Simulation summary

| Compound | Symmetry | Case | observed | Functional | Remark | Result |
|---|---|---|---|---|---|---|
| INbO₆ | P2₁/c, No. 14 | - | - | HSE06 | - | calculated band gap 3.14 eV |
| H₂Ir₂Th | P6/mmm, No. 191 | - | - | r²SCAN+rVV10 | - | magnetization M 0.00 μ_B/atom |
| SV⁰ in 3C-SiC with back Ge, 1.1% ¹³C and 0.56% ²⁹Si | - | - | - | r²SCAN broken-symmetry total energies | - | ΔEST (singlet minus triplet) 0.11 eV |
| B₂RuS₃ | P6₃22, No. 182 | - | - | r2SCAN | - | elastic shear modulus 96.3 GPa; tensile modulus 239 GPa |
| Pt/Ru(0001), 300 °C, 100 Pa | - | - | - | Our DFT code (PBE) | - | lowest exchange energy Eex with the second layer 0.61 eV; O + H barrier height 0.67 eV; barrier for the reaction of OH with atomic hydrogen 0.28 eV; log10 of the cleaning time in s -5.04 |
| Mg4Cu3As4 | P-42m | - | - | r2SCAN | - | density 5.12 g/cm3; cohesive energy (E_coh) 3.19 eV per atom; Fermi-level density of states 0.36 per eV per atom |
| (Mg, Te) co-doped GaAs–15% GaP (10^18.85 cm⁻³ Mg, 10^18.8 cm⁻³ Te) annealed at 475 °C after growth at 1000 °C in 10^−1 bar of hydrogen at anion share 0.5 | - | - | - | VASP (PBEsol with hybrid band edges) | - | log10 p (cm^-3) 17.86; log10 concentration at the solubility limit (at./cm³) 19.19; dopant supersaturation -0.158 eV |
| ErOs3B2 | P6/mmm | compare: mixture | - | PBE | 4f levels left out | volume per atom (PBE) 13.39 A^3/atom; GGA-PBE formation energy E_form -0.332 eV per atom |
| C-doped Al₂₂Ga₁₀In₄N₃₆ | - | - | - | VASP (PBE+U) | - | energy level above the valence-band maximum (VBM) 1.231 eV; common logarithm of the hole capture coefficient Ch -9.26 cm³/s; peak temperature in the DLTS spectrum 633 K; electron radiative capture coefficient 0.375 10⁻¹³ cm³/s |
| Ir₂Os₂Pt | R3̄m, No. 166 | - | - | PBEsol | - | density 22.46 g/cm3; Fermi-level density of states 0.75 per eV per atom |
| C15 ScIr2 | Fd-3m | - | formation enthalpy -198.9 kJ/mol, or -0.6872 eV/atom (powder, direct synthesis calorimetry) | PBE | - | formation energy per atom -0.74 eV per atom |
| CHA zeolite SiO₂ containing 7 –CF₂– linkages | - | - | - | Our DFT code (PBE-D3) | - | bulk modulus of elasticity 28.4 GPa; εs 3.20; density 1.78 g/cm3 |
| Mo2N | I41/amd | (101) surface | Mo2N (phase not stated): work function 5.33 eV | r2SCAN | - | E_vac − EF 3.87 eV |
| BaHgO₂ | R3̄m, No. 166 | (011̄2)-oriented surface | - | r²SCAN+rVV10 | - | surface energy 0.39 J/m² |
| RuSb2Te | P-1 | (11-1) surface, another cut | - | r²SCAN+rVV10 | may be polar | surface energy 0.99 J/m² |
| ordered NaBr₀.₂Cl₀.₈ | I4/mmm, No. 139 | - | - | a fit to the RPA's screening (on r²SCAN's bands) | - | inverse screening length μ 1.23 Å⁻¹ |
| BaLaNa₃O₄ | Pm, No. 6 | - | - | r2SCAN | - | volume 17.1 A^3/atom |
| Bi₃Br₂NaO₄ | Amm2, No. 38 | - | - | r2SCAN | - | high-frequency dielectric constant ε∞ (r2SCAN) 5.06 |
| S₄Tl₂Zn₃ | Ibam, No. 72 | ion: Zn, by: vacancy, directions: 1 | - | r²SCAN (on a learned potential's structures, which DFT didn't relax again where its forces were small, with any size correction from that potential's own relaxations) | - | zinc vacancy migration energy 0.54 eV |
| Si–NH–Si dimer capped with H₃CO on the left and Cl on the right and strained by +1.5% | - | - | - | VASP (PBE, half hole) | - | O 1s core-level shift -0.40 eV; Si 2p chemical shift for the right-hand atom 1.29 eV |
| CoKO₂ | R3̄m, No. 166 | - | - | r²SCAN+rVV10 | - | magnetization M 0.00 μ_B/atom |
| PtTe₅ | C2/m, No. 12 | - | - | r²SCAN+D4 | - | density 7.97 g/cm3; Fermi-level density of states 0.304 per eV per atom |
| H₃Li₃Pd₂ | I4/mmm, No. 139 | - | - | r2SCAN | - | density 4.97 g/cm3; E_hull (compound itself excluded from the hull) 17 meV/atom; cohesive energy (E_coh) 2.92 eV per atom; Fermi-level density of states 0.13 per eV per atom |
| O₁₁Sb₂Sr₆ | P1, No. 1 | - | - | r2SCAN | - | magnetization M 0.00 μ_B/atom |